compound	symmetry	system	functional	volume per atom [Å3/atom]	expt.
tetradymite-type Bi2Te2Se	R-3m, No. 166	uniaxial strain ε = +3% along [11-20]	rVV10	34.3	-
CoZr2As2	P6_3/mmc, No. 194	-	MS-PBEl	17.3	-
Al2B3P4As	R3m, No. 160	-1% equibiaxial strain in (0001)	DFT (r2SCAN)	15.2	-
CTe2	Pbcn, No. 60	at 0.5 GPa	HSE06+D3(BJ)	29.3	-
VTa2N3	P-6, No. 174	-	DFT-PBEsol	10.5	-
WSSe	P3m1	P3m1 order with 20% unlike pairs	PET-MAD-S 1.6+D3(BJ) (machine-learned potential)	19.1	-
Mo7Cr	P4/mmm, No. 123	-	DFT (r2SCAN)	15.2	-
BaEr2CuO5	Immm	-	PET-OMat-S (machine-learned potential)	13.8	BaEr2CuO5 (Pnma): volume = 13.53 Å³/atom (diffraction)
PdBaCl6	R-3m, No. 166	-	HSE06+D3	25.8	-
NbAl3	Pmm2	-	DFT (r2SCAN)	16.2	-
PdHf2N	Cmcm, No. 63	uniaxial strain ε = +2% along [100]	hybrid DFT (HSE06)	15.1	-
C4H4O2	P2_1, No. 4	at 1.5 GPa	HSE06+D3	9.2	C4H4O2 (P21) at ambient pressure: volume = 10.63 Å³/atom (190 K, diffraction)
AlIn5P2As4	P4mm, No. 99	-	DFT-PBEsol	21.2	-
Al4Cr	I4/m, No. 87	-	DFT-PBEsol	14.3	-
Y3C2	R-3m, No. 166	-	DFT-PBEsol	20.6	-
FeTe	P63/mmc	-	DFT-PBEsol	17.3	volume = 17.67 Å³/atom (diffraction)
TlY3	Pm-3m, No. 221	+1.5% equibiaxial strain in (111)	SevenNet-0 (machine-learned potential)	29.5	-
Mo2PrSi2C	P4/mmm, No. 123	-1.5% equibiaxial strain in (001)	vdW-DF3-opt1	15.7	unstrained Mo2PrSi2C (P4/mmm): volume = 16.01 Å³/atom (295 K, diffraction)
Al2PtIrMg4	P-6m2, No. 187	-2% equibiaxial strain in (0001)	DFT-PBEsol	17.0	-
L12 TaRh3	Pm-3m	-	DFT (r2SCAN)	14.5	volume = 14.38 Å³/atom (diffraction)
Zn7Ta	Fm-3m, No. 225	-	hybrid DFT (HSE06)	15.3	-
C16H6S6	C2/c	at 0.5 GPa	HSE06+D3(BJ)	12.1	C16H6S6 (C2/c) at ambient pressure: volume = 12.73 Å³/atom (160 K, diffraction)
GaB4AsSb4	R3m, No. 160	-	PET-OMAD-S (machine-learned potential)	18.7	-
SnPbAg2O4	P-6m2, No. 187	-	DFT (r2SCAN)	16.8	-
Al3Ag8CoTi4	P4/mmm, No. 123	at 8 GPa	DFT (r2SCAN)	15.5	-
Rh5Ti	Cmmm, No. 65	-	DFT-PBEsol	13.7	-
Ag2CdBaTe2F2	P4mm, No. 99	-	DFT-PBEsol	21.9	-
C26H8Br2F14N2O4	P-1, No. 2	at 1 GPa	SevenNet-l3i5+D3(BJ) (machine-learned potential)	10.8	C26H8Br2F14N2O4 (P-1) at ambient pressure: volume = 11.57 Å³/atom (100 K, diffraction)
Bi2CoBa	Cmcm, No. 63	-	DFT-PBEsol	27.5	-
InCu2Y2	P4/mbm, No. 127	uniaxial strain ε = +1.6% along [110]	hybrid DFT (HSE06)	21.6	-
PbCd3S3Se	R3m	at 6 GPa	N12	25.3	-
Co3As	Pm-3n	-	SevenNet-0 (machine-learned potential)	11.5	-